LiIn3As2S2 (space group P-4m2, no. 115) by BEEF-vdW (remark: doubtful: the gap is so narrow that the bands may be inverted) -> electron effective mass 0.04 m_e
ordered PbS0.4Se0.2Te0.4 (space group I4mm, no. 107) by GGA-PBEsol -> volume 29.8 Å³/atom
C2H6N10S2 (space group P-1, no. 2), +1% biaxial strain in the (001) plane by PBE0-1/3 -> calculated band gap 4.79 eV
ZrTi2Ta6 (space group C2/m, no. 12) by PET-OMat-S (machine-learned potential) (remark: without LO-TO splitting) -> highest zone-center phonon 180 cm-1
MgRuCuZn (space group Pmmm, no. 47) by optPBE-vdW -> volume 14.3 Å³/atom
NiO2 (nickel dioxide) (space group I41/amd, no. 141) by r2SCAN+rVV10 -> formation energy -0.69 eV/atom
La2CoNiCu2Si4 (space group P4mm, no. 99), +3% biaxial strain in the (110) plane by DFT-LDA (remark: doubtful) -> density of states within about 0.2 eV of the Fermi level 0.556 states/eV per atom
NiAs-type chromium monotelluride by MS0 -> calculated band gap 0.00 eV [observed: band gap = 0 eV (B8_1 (NiAs type), metallic, no gap)]
VZn5Ag2 (space group I4/mmm, no. 139) by GGA-PBEsol -> elastic constant C13 92.89 GPa, elastic constant C33 153.1 GPa, elastic constant C44 67.01 GPa, largest spin moment on one atom 0.655 μB, Poisson's ratio (Hill average) 0.322, longitudinal speed of sound in a polycrystal 4.610 km/s
C10H6Cl2N2O4 (space group P-1, no. 2), +1% biaxial strain in the (001) plane by r2SCAN+D3(BJ) -> volume 11.6 Å³/atom [observed: unstrained C10H6Cl2N2O4 (P-1): volume = 12.18 Å³/atom (230 K, diffraction)]
Na2AlNiO4 (space group P2/m), at 4 GPa by HSE06 hybrid DFT (remark: not the ground state) -> magnetic moment 0.00 μB/atom
MgAgZn2Se4 (space group Ama2, no. 40) by r2SCAN meta-GGA -> volume 24.4 Å³/atom
KMnSb (space group P4/nmm, no. 129) by evGW@r2SCAN -> calculated band gap 1.71 eV
Hf4ZrN4 (space group I4/m, no. 87), -1.5% biaxial strain in the (001) plane by r2SCAN meta-GGA -> energy relative to the unstrained cell 6.946 meV/atom, mean in-plane stress, positive in tension -5.506 GPa
perovskite ScVO3, +1% uniaxial strain along [010], other dimensions held by GGA-PBEsol -> magnetic moment 0.40 μB/atom
NbAl2 (space group P6422, no. 181), on the lattice of WAl2 by r2SCAN meta-GGA -> density of states within about 0.2 eV of the Fermi level 0.708 states/eV per atom
Cu5Hg2Al (space group I4/mmm, no. 139) by GGA-PBEsol -> calculated band gap 0.00 eV
LiCu3 (space group Pm-3m, no. 221), on the lattice of AuCu3 by rev-vdW-DF2 -> bulk modulus 54 GPa
ScO2 (scandium dioxide) (space group P42/mnm, no. 136) by r2SCAN meta-GGA -> density of states within about 0.2 eV of the Fermi level 1.306 states/eV per atom, energy relative to the C2/m structure 474.8 meV/atom
CoNb2O6 (space group P42/mnm) by CHGNet 0.3.0 (machine-learned potential) (remark: without LO-TO splitting) -> highest zone-center phonon 790 cm-1
stannite-type copper cadmium tin selenide, -3% uniaxial strain along [100], other dimensions held by r2SCAN meta-GGA -> mean distance to the nearest neighbour 2.446 Å, shortest distance from Cu to its first shell of neighbours 2.394 Å, longest distance from Cu to its first shell of neighbours 2.396 Å
ordered VReS0.5Te3.5 (space group P3m1, no. 156) by r2SCAN+rVV10 -> density of states within about 0.4 eV of the Fermi level 0.450 states/eV per atom, spin polarisation near the Fermi level 57.17 %, largest spin moment on one atom 1.377 μB
AuInS2 (space group P42/m, no. 84), +1% biaxial strain in the (001) plane by r2SCAN meta-GGA (remark: doubtful: it relaxed to a cell whose proportions differ from the given one's by over 8%) -> hole mass (harmonic mean over directions) 2.052 m_e, energy relative to the unstrained cell 0.140 meV/atom, mean in-plane stress, positive in tension 0.122 GPa
Pt4Ni3PdAu4In4 (space group I4mm) by GGA-PBEsol -> formation energy -0.16 eV/atom
CdO (space group Fm-3m), +1% biaxial strain in the (110) plane by PET-MAD-S 1.6 (machine-learned potential) -> volume 13.1 Å³/atom [observed: unstrained CdO (Fm-3m): volume = 12.95 Å³/atom (diffraction)]
SrPd2In (space group Pmmn, no. 59) by r2SCAN meta-GGA -> formation energy -0.70 eV/atom
TiMoTaO6 (space group P-31c, no. 163), -3% uniaxial strain along [11-20] by PBEsol+DMFT -> largest lasting moment of a d shell in the paramagnet 2.747 μB, largest instantaneous moment of a d shell 2.927 μB
MgCeRu2P2 (space group P-3m1, no. 164) by N12 -> formation energy -0.88 eV/atom
Sc4S (space group Cmce, no. 64) by WC -> calculated band gap 0.00 eV
Hf15Co (space group Cmmm, no. 65) by HSE06 hybrid DFT (remark: doubtful: it includes the strain energy of another functional's geometry) -> formation energy 0.22 eV/atom
Ca2PtNiO6 (space group R-3, no. 148) by MACE-MPA-0 (machine-learned potential) -> volume 11.9 Å³/atom
CClN (space group Imm2, no. 44) by GLLB-SC -> hole mass (harmonic mean over directions) 1.884 m_e